Computed values

## BaIn₄P₂ (C2/m)
HSE06 results
DOS near EF (about ±0.2 eV): 0.327 states/eV per atom

## Fe5CoPd2Ni2 (P4/mmm), +1% biaxial strain in the (001) plane
PBEsol results
net magnetization: 1.74 Bohr magnetons per atom

## CdSe (R3̄m)
PET-OMat-S+D3(BJ) (machine-learned potential) results
volume: 26.9 Å³ per atom
lab value: CdSe (P63mc): volume 28.05 Å³/atom (diffraction)

## Ta₂Mo₅ (R3̄m)
EAM (force field) results
volume: 16.2 Å³ per atom

## HfTi₂S₄Se₂ (P3̄m1), fixed HfZr₂S₄Se₂ cell
HSEsol results
computed band-gap energy: 0.98 eV

## Cs2I3BrF2 (I4mm)
HISS results
computed band-gap energy: 3.12 eV

## Nb₄Mn₃Fe (Pmmm)
PBEsol results
E_form: -0.13 eV atom⁻¹

## orthorhombic Ti₃Sn
OFR2 results
volume: 17.5 Å³ per atom

## VGaO₂ (R3̄m)
MACE-MPA-0 (machine-learned potential) results
remark: doubtful: it relaxed to a cell whose proportions differ from the given one's by over 8%
shear modulus (VRH average): 54.90 GPa
E_VRH: 136.1 GPa
elastic tensor component C11: 157.7 GPa
elastic tensor component C12: 71.02 GPa
elastic tensor component C13: 15.02 GPa
elastic tensor component C33: 270.1 GPa

## In₅AlP₅As (P3m1)
TM results
remark: doubtful: it includes the strain energy of another functional's geometry
E_form: -0.20 eV atom⁻¹

## Sr2GaTaO6 (I4/m)
WC results
computed minimum direct band gap: 4.099 eV

## Ti₄Pt₂Si₃Ge (Amm2)
r2SCAN results
DOS near EF (about ±0.2 eV): 0.575 states/eV per atom

## Hg₃Zn₅S₇Se (P3m1)
LDA results
remark: doubtful: it includes the strain energy of another functional's geometry
E_form: -0.60 eV atom⁻¹

## Zn5HgSSe5 (R3)
HSE06 results
volume: 23.5 Å³ per atom

## RbBaHgBi (F4̄3m)
HSE06 results
volume: 39.6 Å³ per atom

## Cd₄PbS₃Te₂ (Cm)
r2SCAN results
density ρ: 5.472 g cm⁻³
mean distance to the closest neighbouring atom: 2.654 angstrom
unit-cell edge length a: 15.05 angstrom
unit-cell edge length b: 4.353 angstrom
unit cell dimension c: 10.86 angstrom
conventional unit cell angle β: 120.7 degrees

## K₃SbO₄ (P4̄3n)
BLYP+D3 results
remark: doubtful
hole effective mass mh* harmonically averaged over directions: 8.117 m_e

## NiPd₃ (P4/nmm)
PET-OMat-S (machine-learned potential) results
shear modulus (VRH average): 50.36 GPa
E_VRH: 137.3 GPa
elastic tensor component C11: 249.6 GPa
elastic tensor component C12: 103.6 GPa
elastic tensor component C13: 152.4 GPa
elastic tensor component C33: 190.8 GPa

## Lu₃Ru₂Pt (P4/mmm)
PBEsol results
E_form: -0.68 eV atom⁻¹

## D019 Ni₃In, external pressure of 8 GPa
r2SCAN results
volume: 12.1 Å³ per atom

## Sn₃GeS₄Se₄ (P2/m)
evGW0@r²SCAN results
computed minimum direct band gap: 1.556 eV

## CdPtSi (Pnma)
TM results
volume: 16.5 Å³ per atom

## Ge₄SiC (P3m1), external pressure of 10 GPa
GFN1-xTB (tight binding) results
DOS near EF (about ±0.2 eV): 0.148 states/eV per atom

## Be₃PbS₄ (P4̄3m)
r2SCAN results
remark: without LO-TO splitting
ω_max(Γ): 488 1/cm

## GdSb₂O₄Cl (P4/mmm)
N12 results
volume: 15.5 Å³ per atom

## YZrTiNi₉ (R3m), +2% (0001) biaxial strain
HSE06 results
volume: 13.3 Å³ per atom

## Y₂Mo₂O₇ (Fd3̄m), +1% (001) biaxial strain
r2SCAN results
DOS near EF (about ±0.4 eV): 0.223 states/eV per atom
near-EF spin polarization: 99.97 %
largest local magnetic moment (spin contribution): 1.767 Bohr magnetons
elastic strain energy: 2.494 meV atom⁻¹
average in-plane stress (tensile positive): 3.475 GPa

## TiRu₂RhAl₂ (P4mm)
PBEsol results
DOS near EF (about ±0.2 eV): 0.340 states/eV per atom

## RbKNaSb (P6̄m2)
PET-MAD-S 1.6+D3(BJ) (machine-learned potential) results
volume: 38.6 Å³ per atom

## Sr2MoO5 (C2)
HSE06 results
computed minimum direct band gap: 4.491 eV

## Co₂Pt₃Pd₂ (C2/m), ferromagnetically ordered
r2SCAN results
DOS near EF (about ±0.4 eV): 0.898 states/eV per atom
near-EF spin polarization: -46.65 %
largest local magnetic moment (spin contribution): 2.245 Bohr magnetons

## HfTi₃C₃Si (R3m), [0001] axis strained by +1%, remaining dimensions unchanged
r2SCAN results
DOS near EF (about ±0.2 eV): 0.287 states/eV per atom
elastic strain energy: 1.380 meV atom⁻¹
applied uniaxial stress (σ > 0 for tension): 3.468 GPa